[PBEsol] Ba2InPO6 in Fm-3m, +1.5% biaxial strain in the (001) plane: atomic volume = 12 Å3/atom
[HISS] LuIr2B2N in I4/mmm: atomic volume = 12 Å3/atom
[r2SCAN-L] aluminum vanadate in No. 12: atomic volume = 11 Å3/atom
[PET-OMat-S+D3(BJ) (machine-learned potential)] MgNa2Cl4 in No. 65: atomic volume = 23 Å3/atom
[GFN1-xTB (tight binding)] Cu2AgI4 in No. 111, (001) plane strained biaxially by +1.2%: atomic volume = 33 Å3/atom
[PET-MAD-S 1.6 (machine-learned potential)] B3 magnesium oxide: atomic volume = 12 Å3/atom; vs expt.: MgO (Fm-3m): volume = 9.44 Å³/atom (diffraction)
[HSE12s] CrNb6 in No. 12, -1% axial strain in the [100] direction: atomic volume = 17 Å3/atom
[BEEF-vdW] PbMg2SiAs4 in No. 82: atomic volume = 27 Å3/atom